Simulation summary

crystal & space group & case & method & result & measured \\
\hline
SrPbCl2I2 & P-1 & - & vdW-DF-C09 & ΔE$_{f}$ -2.01 eV atom⁻¹ & - \\
α-AlF$_{3}$ & - & - & PBEsol & K$_{0}$ 41 GPa & bulk modulus 53.06 GPa (powder, 295 K, diamond-anvil X-ray diffraction) \\
PdIn2 & I4/mcm & +0.8% biaxial strain in the (100) plane & PBEsol & DOS near E$_{F}$ (about ±0.2 eV) 0.374 states/eV per atom; strain energy 1.063 meV atom⁻¹; mean biaxial stress (tension positive) 0.983 GPa & - \\
GeSi7 & P3m1 & - & PET-OMAD-S (machine-learned potential) & isotropic average of the lattice thermal conductivity tensor at 300 K 50.88 W/m·K; κ$_{L}$ perpendicular to c at 300 K 59.60 W/m·K; lattice thermal conductivity in the c direction at 300 K 33.44 W/m·K; κ$_{l}$,avg (300 K, no isotope scattering) 55.66 W/m·K & - \\
stannite Cu$_{2}$HgSe$_{4}$Sn & - & under uniaxial strain of +0.5% in the [110] direction & SevenNet-l3i5+D3(BJ) (machine-learned potential) & atomic volume 24.5 Å³ per atom & unstrained Cu2HgSe4Sn (I-42m): volume 24.25 Å³/atom (diffraction) \\
wurtzite CdTe & - & under +4.5% shear between [11-20] and [1-100] & HSE06 & calculated electronic band gap 1.44 eV & CdTe (wurtzite, P63mc): band gap 1.53 eV (nanostructure, micro-photoluminescence) \\
K2NiF4-type Ca2SiO4 & I4/mmm & +1% biaxial strain in the (100) plane & PBEsol & lowest zone-center optical phonon frequency (negative if imaginary) 187.3 1/cm; average ε$_{∞}$ 3.800; static refractive index n(0) averaged over directions 1.949 & unstrained Ca2SiO4 (larnite): refractive index 1.715 (at 589 nm, single tabulated value) \\
Al$_{5}$Ti$_{3}$ & Cmmm & - & LDA & calculated electronic band gap 0.00 eV & - \\